Simulation summary

Compound  Space group  System  lab value  Functional  Remark  Result
SnPSe3  Pc, monoclinic  -  band gap = 2.0 eV (77 K)  HSE06  doubtful: this method may have relaxed the cell to another structure than the given one  computed maximum gap around the Fermi energy 2.275 eV; computed energy gap between occupied and unoccupied states 2.275 eV
PdGeS3  C2/m, monoclinic  bismuth-for-germanium substitution, 1-in-6 replacement  -  HSE06  -  computed energy gap between occupied and unoccupied states 0.739 eV; net magnetic moment of the simulation cell (spin only) 1 Bohr magnetons; max. atomic spin moment ms 0.297 Bohr magnetons